DFT results

Q: What does r2SCAN+D4 give for Ag(NH3)Br (P21/m)?
A: The mean atomic volume is 13.6 Å^3/atom.
In experiments on it, the volume is 13.75 Å³/atom (100 K, diffraction).